compound, space group, case, functional, remark, result, expt.
CsCrP2Se7, C2, -, HSEsol, -, calculated bandgap 2.06 eV, -
AgNiSn2, P-3m1, -, SevenNet-0 (machine-learned potential), -, elastic stiffness c44 29.78 GPa; νH 0.385; longitudinal sound speed in the polycrystalline material 3.722 km/s; transverse wave speed cT in a polycrystalline solid 1.612 km/s; θD^el 198.2 K, -
PtHfSi, F-43m, -, LAK, -, bulk modulus B0 168 GPa, -
AuLa3, P63/mmc, -, PET-OMat-S (machine-learned potential), without LO-TO splitting, maximum zone-center phonon frequency (no LO-TO splitting) 106 1/cm, -
Pt3SSe5, P3m1, -, optB88-vdW, -, average volume per atom 21.3 A^3/atom, -
SnSc2PbO6, R32, -, r2SCAN, doubtful: it includes the strain energy of another functional's geometry, formation energy from the elements -2.54 eV/atom, -
SnFe3Mn3Ge, P-6m2, under 2.5 GPa pressure, CHGNet 0.3.0 (machine-learned potential), -, average volume per atom 12.5 A^3/atom, -
carobbiite (potassium fluoride), -, -, HSEsol+SOC, -, calculated bandgap 8.18 eV, "band gap = 11.0 eV (NaCl structure, approximate value)"
Zn2HgS3, P3m1, under biaxial strain of +0.5% in the (0001) plane, r2SCAN, -, out-of-plane strain normal to (0001) -0.336 %, -
AlGaAsSb, Pmm2, +1% [100] uniaxial strain, PBE, -, average volume per atom 26.9 A^3/atom, -
PdNa2C2, P-3m1, under biaxial strain of -1% in the (0001) plane, PET-OMat-S (machine-learned potential), -, E(ε) − E(0) 0.851 meV/atom; average in-plane stress (σxx + σyy)/2 (tensile > 0) -0.752 GPa, -
MoTi2S4Se2, -, free-standing 2D crystal, PW91, doubtful, ionization potential (IP) 6.20 eV, -
SnSiC2, P3m1, -, MACE-MPA-0 (machine-learned potential), -, bulk modulus B0 161 GPa, -
CoSn2, I4/mcm, -, PBEsol, -, calculated bandgap 0.00 eV, -
VTiHf2Se8, Pm, -, PBE, -, D(E) averaged from about 0.4 eV below to about 0.4 eV above EF 0.365 states/eV per atom; spin polarization near EF 70.08 %; largest on-site spin moment 1.203 Bohr magnetons, -
cubic PTO, Pm-3m, -, PBE, doubtful, conduction-band effective mass 0.66 m_0, -
PtCoFe, Imm2, +1% [010] uniaxial strain, PBEsol, -, maximum first-shell Pt–neighbour separation r_max 2.624 Å; mean lateral strain ε_lat -0.400 %, -
MoWO5, I4mm, at 3 GPa, PBE+SOC, -, average volume per atom 17.5 A^3/atom, -
PbCdO2, P4mm, -, PBE+D3(BJ), -, average volume per atom 17.7 A^3/atom, -
MoW3, Fm-3m, -2% biaxial strain in the (001) plane, optB88-vdW, -, average volume per atom 15.6 A^3/atom, -
WHfO5, Pmma, under 5 GPa pressure, PET-MAD-S 1.6 (machine-learned potential), -, average volume per atom 12.3 A^3/atom, -
AsSbSTe2, -, free-standing 2D crystal, HSE03, -, calculated minimum direct band gap 1.333 eV, -
HfZrO4, C2/m, -, HSE06@PBE, -, calculated bandgap 6.03 eV, -
TiZrHfN3, C2/c, -, optB86b-vdW, -, D(E) averaged from about 0.4 eV below to about 0.4 eV above EF 0.381 states/eV per atom, -
Ta2Ni, Fm-3m, -, PBEsol, -, D(E) averaged from about 0.2 eV below to about 0.2 eV above EF 1.214 states/eV per atom, -
Ni2FeMn, Pmmm, under biaxial strain of +0.8% in the (001) plane, SevenNet-0 (machine-learned potential), not the ground state, average volume per atom 11.5 A^3/atom, -
ScCuS2, P3m1, -, PBEsol0, -, calculated bandgap 2.45 eV, "band gap = 2.05 eV (powder, diffuse reflection spectroscopy)"
BAlAsSb, P3m1, -, PET-MAD-S 1.6 (machine-learned potential), without LO-TO splitting, maximum zone-center phonon frequency (no LO-TO splitting) 593 1/cm, -
Ni2Ir2SiGe3, Pm, under 16 GPa pressure, WC, "doubtful: the k-mesh, or the interpolation on it, may be too coarse", D(E) averaged from about 0.2 eV below to about 0.2 eV above EF 0.350 states/eV per atom, -
Hf4ZrC2N3, Imm2, -, PBE+SOC, doubtful: it includes the strain energy of another functional's geometry, formation energy from the elements -1.61 eV/atom, -
Mn2SO4, Pnma, -, PBE+U, -, formation energy from the elements -1.85 eV/atom, -
Mo2TiWTe8, Cm, under biaxial strain of +1.5% in the (100) plane, rev-vdW-DF2, -, average volume per atom 26.0 A^3/atom, -